Computed values

Task: estimate the HSE06 result for ZrV2O6F2 (space group P-3m1).
Answer: calculated E_g (direct) 4.16 eV

Task: estimate the HSE06 result for NaReN2 (space group #160).
Answer: calculated E_g (direct) 2.69 eV

Task: estimate the HSE06 result for Zn2TiON2 (space group #36).
Answer: calculated E_g (direct) 3.37 eV

Q: What does HSE06 give for macedonite (PTO)?
A: The calculated E_g (direct) is 3.57 eV.

Q: What does HSE06 give for NiGeS (space group #146)?
A: The calculated E_g (direct) is 0.75 eV.

Task: estimate the HSE06 result for Rb3BAs2 (space group #15).
Answer: calculated E_g (direct) 2.39 eV

Task: estimate the HSE06 result for RbSbF6 (space group R-3).
Answer: calculated E_g (direct) 7.78 eV

Task: estimate the HSE06 result for ε-gallium selenide.
Answer: calculated E_g (direct) 2.22 eV, ρ_calc 4.50 g/cm3 and energy above the lowest-energy combination of other phases -113 meV atom⁻¹
Measurements on it find a smallest direct gap of 2.03 eV (ε, single crystal, optical absorption). Measurements on GaSe (hexagonal (lamellar)) find a density of 5.01 g/cm³.

Q: What does r²SCAN give for SnCN2 (space group #33)?
A: The calculated E_g (direct) is 2.43 eV.

Q: What does HSE06 give for tetragonal potassium hydrogen difluoride?
A: The calculated E_g (direct) is 9.53 eV.

Task: estimate the r²SCAN result for thortveitite-type In2Ge2O7 (space group C2/m).
Answer: calculated E_g (direct) 2.75 eV
As measured, In2Ge2O7 (C2/m) has a band gap of 4.43 eV.

Q: What does HSE06 give for Zr2RhIrBi2 (space group I-42d)?
A: The calculated E_g (direct) is 1.42 eV.

Q: What does r²SCAN give for RbAg2HS2 (space group #107)?
A: The calculated E_g (direct) is 1.53 eV.

Task: estimate the HSE06 result for SbI3 (antimony triiodide) (space group #12).
Answer: calculated E_g (direct) 2.38 eV
When SbI3 (R-3) is measured, the band gap is 2.2 eV.

Task: estimate the HSE06 result for SiCH2Br2 (space group #40).
Answer: calculated E_g (direct) 5.36 eV

Q: What does HSE06 give for Na2SnO3 (sodium stannate) (space group #12)?
A: The calculated E_g (direct) is 4.57 eV.
Experimentally, Na2SnO3 (C2/c) has a band gap of 4.2 eV (powder, diffuse reflectance at room temperature).

Q: What does HSE06 give for Ge2ICl7 (space group R3m)?
A: The calculated E_g (direct) is 4.16 eV.

Q: What does HSE06 give for La4O4TeS (space group #123)?
A: The calculated E_g (direct) is 2.89 eV.

Q: What does HSE06 give for Na3CuOTe (space group #107)?
A: The calculated E_g (direct) is 2.63 eV.

Q: What does HSE06 give for K3Y2V3O12 (space group #230)?
A: The calculated E_g (direct) is 5.09 eV.

Q: What does HSE06 give for NaAlSi3O8 (space group P-4)?
A: The calculated E_g (direct) is 7.01 eV.

Q: What does HSE06 give for RbLuHfO4 (space group P2/m)?
A: The calculated E_g (direct) is 5.78 eV.

Q: What does r2SCAN+U give for LiCrF4 (space group #65)?
A: The calculated E_g (direct) is 3.41 eV.

Q: What does HSE06 give for MgAl2GeSb4 (space group #82)?
A: The calculated E_g (direct) is 0.75 eV.